Simulation summary

1. calcite-type VBO3: PBEsol cell parameter a 4.602 Å, c-axis length 14.38 Å [experimental value: a = 4.573, c = 14.32 Å (diffraction)]
2. Al3AsSb2 (space group No. 8): PBEsol cell parameter a 7.348 Å, b lattice parameter 12.74 Å, c-axis length 4.250 Å
3. wurtzite GaN: PBEsol cell parameter a 3.182 Å, c-axis length 5.184 Å, density ρ 6.120 g/cm³, mean NN distance 1.945 Å, average distance from Ga to its 4 nearest neighbors 1.947 Å [experimental value: a = 3.19, c = 5.189 Å, density = 6.076 g/cm³ (single crystal, 296 K, Archimedes)]
4. Hf2NbN3 (hafnium niobium nitride) (space group No. 164): PBE cell parameter a 3.188 Å, c-axis length 7.756 Å, density ρ 11.96 g/cm³, mean NN distance 2.233 Å, shortest nearest-neighbor distance 2.216 Å
5. BaNi2Bi2O8 (space group R-3): PBEsol cell parameter a 5.046 Å, c-axis length 28.33 Å, density ρ 6.385 g/cm³, mean NN distance 2.033 Å, average distance from Ni to its 6 nearest neighbors 1.905 Å
6. HfZrSnSe6 (hafnium zirconium tin selenide) (space group No. 149): PBE+D3(BJ) cell parameter a 6.539 Å, c-axis length 6.081 Å, density ρ 6.358 g/cm³, mean NN distance 2.686 Å, mean interlayer spacing ⟨d⟩ 6.081 Å
7. La5YO9 (lanthanum yttrium oxide) (space group No. 156): PBE cell parameter a 3.906 Å, c-axis length 18.41 Å
8. Hf2Se3Te (space group No. 156): PBE+D3(BJ) cell parameter a 3.672 Å, c-axis length 13.03 Å
9. AlIn3N4 (aluminum indium nitride) (space group No. 215): PBEsol cell parameter a 4.827 Å
10. Sn2S3Se (space group No. 156), P on the Se site (P_Se) (site 2 of 2), x_P = 16.7%: r2SCAN+D3(BJ) cell parameter a 3.684 Å, c-axis length 24.19 Å, average nearest-neighbor distance at the 3-coordinate dopant site 2.610 Å, volume change per atom -0.413 %
11. WMoTe4 (tungsten molybdenum telluride) (space group No. 31): r2SCAN+D3(BJ) cell parameter a 3.495 Å, b lattice parameter 6.293 Å, c-axis length 14.16 Å, density ρ 8.427 g/cm³, mean NN distance 2.738 Å, mean interlayer spacing ⟨d⟩ 7.079 Å
12. FeNiTlS2 (iron nickel thallium sulfide) (space group No. 119): PBEsol (remark: not the ground state) cell parameter a 3.691 Å, c-axis length 12.73 Å, density ρ 7.334 g/cm³, mean NN distance 2.421 Å, average distance from S to its 4 nearest neighbors 2.208 Å
13. ZrTiN2 (space group R-3m): PBE cell parameter a 3.139 Å, c-axis length 15.29 Å
14. Si6CGe5 (space group P3m1), V substituting for Si (site 6 of 6), 1 in 18: PBEsol cell parameter a 3.778 Å, c-axis length 18.85 Å, average nearest-neighbor distance at the 4-coordinate dopant site 2.400 Å, volume change per atom 0.293 %
15. GaAlNP (space group No. 156): PBEsol cell parameter a 3.499 Å, c-axis length 5.819 Å, density ρ 3.813 g/cm³, mean NN distance 2.034 Å, avg. NN distance (Al) 1.886 Å, avg. NN distance (Ga) 2.097 Å
16. intermetallic TaRu2Al (space group No. 123): PBE cell parameter a 3.118 Å, c-axis length 6.096 Å